DFT results

[DD-RSH-CAM+SOC] RbTlSn2Cl6 (space group R3), on the lattice of RbTlPb2Cl6: theoretical smallest direct gap = 3.431 eV
[DD-PBE0] AlBN₂ (space group #31), -1.5% equibiaxial strain in (001): theoretical smallest direct gap = 6.675 eV
[hybrid DFT (HSE06)] YGaAl3N5 (space group Imm2), +0.5% biaxial strain in the (100) plane: theoretical smallest direct gap = 3.255 eV
[hybrid DFT (HSE06)] C₂HfSi (space group #26): theoretical smallest direct gap = 1.152 eV
[hybrid DFT (HSE06)] LiNOTi (space group #187): theoretical smallest direct gap = 1.749 eV
[HISS+SOC] Al₂BGaP₄ (space group #156): theoretical smallest direct gap = 1.933 eV
[RS-DDH] ordered AlP₀.₅As₀.₅ (space group #160), +2.25% equibiaxial strain in (0001): theoretical smallest direct gap = 2.522 eV
[GW (G0W0@r²SCAN)] magnesium aluminum selenide MgAl₂Se₄ (space group #121), -1.5% equibiaxial strain in (001): theoretical smallest direct gap = 3.921 eV
[hybrid DFT (HSE06)] strontium scandium sulfide SrSc₂S₄ (space group #97): theoretical smallest direct gap = 2.773 eV, hole mass (harmonic mean over directions) = 1.069 m_e
[DFT (PBEsol)] calcium hafnium nitride CaHfN₂ (space group #166): theoretical smallest direct gap = 1.157 eV
[hybrid DFT (HSE06)] AlSiTe3 (space group P-31m): theoretical smallest direct gap = 1.870 eV
[rVV10] InSbS3 (space group Cmc21), +2.4% uniaxial strain along [010], other dimensions held: theoretical smallest direct gap = 1.170 eV
[SCAN0] Br₂Cl₄Rb₂Ti (space group #139), +2.4% equibiaxial strain in (001): theoretical smallest direct gap = 4.039 eV
[DFT (r2SCAN)] calcium difluoride (space group #136): theoretical smallest direct gap = 7.539 eV [measured: CaF2 (Fm-3m): smallest direct gap 12.1 eV (far-UV reflectance)]
[HISS] ordered Ca₂Ta₀.₅Nb₀.₅N₃ (space group #5): theoretical smallest direct gap = 3.280 eV, hole mass (harmonic mean over directions) = 0.572 m_e, shear modulus (Hill average) = 60.63 GPa, Young's modulus (Hill average) = 157.8 GPa, Poisson's ratio (Hill average) = 0.301, longitudinal speed of sound in a polycrystal = 6.718 km/s
[hybrid DFT (HSE06)] indium(II) sulfide (space group #58): theoretical smallest direct gap = 2.563 eV [measured: smallest direct gap 2.58 eV (orthorhombic, single crystal, 10 K, optical absorption)]
[B3LYP] ZnAlAsSe (space group R3m): theoretical smallest direct gap = 2.793 eV
[optB88-vdW] ordered Sc₀.₄In₀.₄Al₀.₂N (space group #160), constrained to the Sc₂Ga₂AlN₅ lattice: theoretical smallest direct gap = 2.571 eV
[r²SCAN0] Ga2Al2N3P (space group Cmm2): theoretical smallest direct gap = 1.784 eV
[DFT (r2SCAN)] magnesium zinc oxide Mg₅ZnO₆ (space group #164), +2.25% equibiaxial strain in (0001): theoretical smallest direct gap = 4.103 eV
[M08-HX] Cd3Hg2S5 (space group R3m): theoretical smallest direct gap = 3.356 eV
[HISS] InPS₃Se (space group #1): theoretical smallest direct gap = 3.756 eV
[hybrid DFT (HSE06)] ordered NaLi₂As₀.₅Sb₀.₅ (space group #25): theoretical smallest direct gap = 1.174 eV
[DFT-LDA] AZTS (space group #121) (remark: doubtful: the gap is so narrow that the bands may be crossed or inverted): theoretical smallest direct gap = 0.060 eV